{"compound": "ordered YSc1.5In0.5N3", "space_group": "#6", "method": "PET-MAD-S 1.6 (machine-learned potential)", "volume [Å³/atom]": 14.9}
{"compound": "NiSi", "space_group": "#59", "method": "PBEsol", "volume [Å³/atom]": 11.3, "measured": "NiSi (Pnma): volume = 12.10 Å³/atom (diffraction)"}
{"compound": "ordered Mg1.5Zn0.5SO", "space_group": "#65", "method": "PBEsol", "volume [Å³/atom]": 13.7}
{"compound": "Ge4SiTa3", "space_group": "#215", "method": "PBE", "volume [Å³/atom]": 24.6}
{"compound": "GePRu4", "space_group": "#99", "method": "r2SCAN", "volume [Å³/atom]": 14.1}
{"compound": "GeO6Si2", "space_group": "#5", "method": "rigid-ion Morse (force field)", "volume [Å³/atom]": 13.7}
{"compound": "ordered Sn0.25Si0.25Ge0.5O2", "space_group": "#47", "method": "PBE", "volume [Å³/atom]": 10.2}
{"compound": "FeB-type GeZr", "method": "PBE", "volume [Å³/atom]": 19.0}